Calculated properties

When NiCoFe2 (Imm2, no. 44) is calculated with r²SCAN+rVV10, the magnetic moment is 2.00 Bohr magnetons per atom. We ran DFT (PBEsol) on NiCoFe (Imm2, no. 44) and found that its magnetic moment is 1.61 Bohr magnetons per atom. In the lab, Fe0.333Co0.333Ni0.333 (alloy, Fm-3m) shows a saturation moment per atom of 1.702 μB (5 K, SQUID magnetometry). We ran DFT-LDA on CuVI2F (C2/m, no. 12) and found that its magnetic moment is 0.00 Bohr magnetons per atom. We ran DFT (PBE) on MnK6Cl8 (Fm-3m, no. 225) and found that its magnetic moment is 0.33 Bohr magnetons per atom.